| Formula | Space group | System | experimental value | Method | Remark | Result |
|---|---|---|---|---|---|---|
| Al₂CuRh₃ | P4/mmm | neutral V_{Cu}, 24 atoms/cell | - | LDA | - | electronic density of states near the Fermi level (within about 0.4 eV) 0.673 states/eV per atom |
| CoTa₂ | I4/mcm | Hf_{Ta}, 1/16 substitution | - | r2SCAN+SOC | - | electronic density of states near the Fermi level (within about 0.4 eV) 0.876 states/eV per atom |
| Al₃Ba₃Ga₂ | P6₃/mmc | K_{Ba} (14-fold site), 1/12 substitution | - | r2SCAN+SOC | - | electronic density of states near the Fermi level (within about 0.4 eV) 0.426 states/eV per atom |
| SeZr₂ | P6₃/mmc | - | - | r2SCAN+D3(BJ)-ATM | - | electronic density of states near the Fermi level (within about 0.4 eV) 0.550 states/eV per atom |
| AgAu₆In₂Sb | Cm | - | - | PBEsol | - | electronic density of states near the Fermi level (within about 0.4 eV) 0.314 states/eV per atom |
| AlFeRu₂ | R3̄m | Co_{Fe}, 1/8 substitution | - | PBEsol | - | electronic density of states near the Fermi level (within about 0.4 eV) 0.787 states/eV per atom; DOS spin polarization near EF 7.58 %; total magnetic moment per cell 2.679 μ_B; maximum local spin moment 2.738 μ_B |
| Ca₂MnN₃ | P1̄ | - | - | BEEF-vdW | - | electronic density of states near the Fermi level (within about 0.4 eV) 0.410 states/eV per atom; DOS spin polarization near EF 37.46 %; maximum local spin moment 0.673 μ_B |
| Ir2Rh3NiPt | P-1 | - | - | HISS | - | electronic density of states near the Fermi level (within about 0.4 eV) 0.732 states/eV per atom; mixing energy relative to Ir₂Rh₃Pt₂ and Ir₂Rh₃Ni₂ in the C2/m structure -7.005 meV/atom |
| Cu₃In₂Pd₄ | C2/m | neutral Cu_{In}, 36 atoms/cell | - | PBEsol | - | electronic density of states near the Fermi level (within about 0.4 eV) 0.395 states/eV per atom |
| AsP | P2₁/m | Ge_{As}, 1/16 substitution | - | HISS | - | electronic density of states near the Fermi level (within about 0.4 eV) 0.067 states/eV per atom |
| AlCuMg₂ | P4mm | - | - | PBEsol | - | electronic density of states near the Fermi level (within about 0.4 eV) 0.356 states/eV per atom |
| Ce3TiSb5 | P63/mcm | - | ordered moment = 2.15 μB (for Ce, 1.5 K, neutron powder diffraction) | PBEsol | - | electronic density of states near the Fermi level (within about 0.4 eV) 2.636 states/eV per atom; DOS spin polarization near EF 51.07 %; maximum local spin moment 0.588 μ_B |
| Ba2ZnAl7 | P-4m2 | neutral Al vacancy (site 1 of 5), 40-atom cell | - | r2SCAN+SOC | - | electronic density of states near the Fermi level (within about 0.4 eV) 0.318 states/eV per atom |
| Sr2AgCu3As4 | C222 | - | - | TASK | - | electronic density of states near the Fermi level (within about 0.4 eV) 0.316 states/eV per atom |
| IrAl3 | P63/mmc | - | - | optB88-vdW | - | electronic density of states near the Fermi level (within about 0.4 eV) 0.224 states/eV per atom |
| BiFeO₄ | Cmmm | neutral Bi_{Fe}, 24 atoms/cell | - | PBEsol | - | electronic density of states near the Fermi level (within about 0.4 eV) 0.386 states/eV per atom; DOS spin polarization near EF -27.99 %; total magnetic moment per cell 6.279 μ_B; maximum local spin moment 1.956 μ_B |
| Al₂Mo | Cmcm | neutral Al_{Mo}, 36 atoms/cell | - | HSE06 | - | electronic density of states near the Fermi level (within about 0.4 eV) 0.121 states/eV per atom |
| Ti | P6/mmm | La substituting for Ti (14-fold site), 5.56% La | - | PBEsol | - | electronic density of states near the Fermi level (within about 0.4 eV) 1.251 states/eV per atom |
| AgScZn₂ | Fm3̄m | La_{Sc}, 1/8 substitution | - | r2SCAN | - | electronic density of states near the Fermi level (within about 0.4 eV) 0.384 states/eV per atom |
| famatinite Cu₃S₄Sb | I4̄2m | - | - | LDA | - | electronic density of states near the Fermi level (within about 0.4 eV) 0.290 states/eV per atom |
| SnGe5C2 | Cm | N substituting for C (next to 2 Ge and 2 Sn), 1 in 8 | - | HISS | - | electronic density of states near the Fermi level (within about 0.4 eV) 0.119 states/eV per atom |
| Br₂Cl₂Cs₂I₂Ta | Fmmm | - | - | PBEsol | doubtful: a missing or small moment may come from starting with too little spin, or none | electronic density of states near the Fermi level (within about 0.4 eV) 0.749 states/eV per atom |
| RhSbY | F4̄3m | Sc_{Y}, 1/8 substitution | - | vdW-DF2 | - | electronic density of states near the Fermi level (within about 0.4 eV) 0.926 states/eV per atom |
| In₃Ir₂Mg₃Pt | P6̄2m | neutral Nᵢ, 27 atoms/cell | - | vdW-DF-cx | - | electronic density of states near the Fermi level (within about 0.4 eV) 0.421 states/eV per atom |
| beta1-Cu3Al | Fm-3m | - | - | LDA | - | electronic density of states near the Fermi level (within about 0.4 eV) 0.266 states/eV per atom |
| Bi₂Pt | P3̄m1 | Sb_{Bi}, doped with 5.56% antimony | - | r2SCAN | - | electronic density of states near the Fermi level (within about 0.4 eV) 0.555 states/eV per atom |
| ZnCuSn2O6 | R3 | - | - | r2SCAN+SOC | - | electronic density of states near the Fermi level (within about 0.4 eV) 0.260 states/eV per atom; maximum local spin moment 0.669 μ_B; maximum absolute site-resolved orbital moment m_orb 0.078 μ_B |
| Ge2Si3C2 | Cm | neutral C-on-Ge antisite (site 1 of 4), 42-atom cell | - | PBEsol | - | electronic density of states near the Fermi level (within about 0.4 eV) 0.152 states/eV per atom |
| ordered W₀.₅Mo₀.₅Ru₃ | P3̄m1 | neutral Mo_{W}, 48 atoms/cell | - | r2SCAN+SOC | - | electronic density of states near the Fermi level (within about 0.4 eV) 0.970 states/eV per atom |
| Ge₃Hf₃Ta₂ | P6₃/mcm | - | - | HSE06 | - | electronic density of states near the Fermi level (within about 0.4 eV) 0.417 states/eV per atom |
| HfMoN₄Zr₂ | P3m1 | neutral V_{Hf}, 32 atoms/cell | - | optPBE-vdW | - | electronic density of states near the Fermi level (within about 0.4 eV) 0.437 states/eV per atom |
| Ag₂Sr₅Zn | Fmmm | Y_{Sr} (9-fold site), 1/20 substitution | - | r2SCAN+SOC | - | electronic density of states near the Fermi level (within about 0.4 eV) 0.791 states/eV per atom |